Simulation summary

With MACE-MPA-0 (machine-learned potential), we obtain for SnSi5 (space group P3m1) a mean atomic volume of 22.8 Å^3/atom.
In experiments on CaIn2P2 (P63/mmc), the volume is 24.39 Å³/atom (90 K, diffraction). Calculations on CaIn2P2 (space group R-3m) with PBEsol yield a mean atomic volume of 24.2 Å^3/atom.
With TM, we obtain for Al4N2PAs (space group Pmm2) a mean atomic volume of 15.0 Å^3/atom.
Calculations on ZrPdIn5 (space group P4/mmm) with PET-MAD-S 1.6 (machine-learned potential) yield a mean atomic volume of 22.3 Å^3/atom.